DFT (r2SCAN) run on alpha-MnAs [P63/mmc] finished: formation energy = -0.4 eV per atom; vs measured: formation enthalpy = -59.9 kJ/mol (powder)